Simulation summary

crystal  symmetry  method  modulus of elasticity in shear [GPa]  Young's modulus E [GPa]  Poisson ratio  mass per unit volume [g/cm3]  bulk modulus B [GPa]  universal elastic anisotropy index  lab value
MoNiPt  Imm2  DFT (r2SCAN)  119  312  0.31  14.2  277  0.86  -
Ga$_7$Cu$_2$Sr$_3$  R-3m  DFT (r2SCAN)  39.6  97.2  0.23  6.04  59.6  0.10  -
Na2Mg5(PO4)4  P-1  DFT (r2SCAN)  56.0  138  0.24  3.01  83.9  0.54  -
BiPd$_6$Nb  P4/mmm  DFT (r2SCAN)  45.5  125  0.37  11.9  159  0.64  -
ZnTiZr$_2$  P4/mmm  DFT (r2SCAN)  47.7  123  0.29  6.41  96.4  0.55  -
ZnPtPd  Pm  DFT (r2SCAN)  64.7  175  0.35  14.1  195  0.75  -
Zn$_7$Cu$_2$Hf$_3$  R-3m  DFT (r2SCAN)  62.2  161  0.29  10.2  129  0.03  -
GaZnBa$_2$  P2$_1$/m  DFT (r2SCAN)  12.8  32.8  0.28  4.94  24.5  1.3  -
orthorhombic CoNdO$_3$  Pnma  r²SCAN+U  105  269  0.28  7.74  198  0.27  density = 7.738 g/cm³ (perovskite, from unit-cell volume), bulk modulus = 165 GPa (295 K, lattice parameters under high pressure)
Sc$_2$SbO$_2$  I4/mmm  DFT (r2SCAN)  35.4  94.2  0.33  4.89  90.0  2.7  -
Sn$_5$AgCa$_2$  I-42m  DFT (r2SCAN)  11.5  31.6  0.37  6.21  37.2  4.9  -
AlGa$_3$Sc$_2$  Fmmm  DFT (r2SCAN)  60.8  149  0.22  5.13  87.8  0.45  -